First-principles data

LDA predicts that MoNiRu<sub>2</sub> (P4/mmm, #123) has a V/N of 12.7 Å3/atom. rev-vdW-DF2 gives PdGeS4 (P2/m) a V/N of 18.8 Å3/atom. Measurements on unstrained Li2O (Fm-3m) find a volume of 8.18 Å³/atom (diffraction). r²SCAN predicts that anticotunnite Li<sub>2</sub>O (uniaxial [001] strain of +0.75%) has a V/N of 7.6 Å3/atom. PET-OMat-S (machine-learned potential) predicts that ZrPtNi3Pd (Cm) (Cm order with 33% unlike pairs) has a V/N of 13.9 Å3/atom. EAM (force field) predicts that Ni<sub>5</sub>Pd<sub>5</sub>Ta<sub>2</sub> (Pmmm, #47) has a V/N of 13.8 Å3/atom. r²SCAN predicts that As<sub>3</sub>Ga<sub>2</sub>In (Cmc2<sub>1</sub>, #36) has a V/N of 24.6 Å3/atom. GGA-PBEsol predicts that C<sub>3</sub>LuTi<sub>3</sub> (Cc, #9) has a V/N of 12.4 Å3/atom. MACE-MPA-0 (machine-learned potential) predicts that GaLu<sub>3</sub>O (Pm-3m, #221) has a V/N of 19.8 Å3/atom.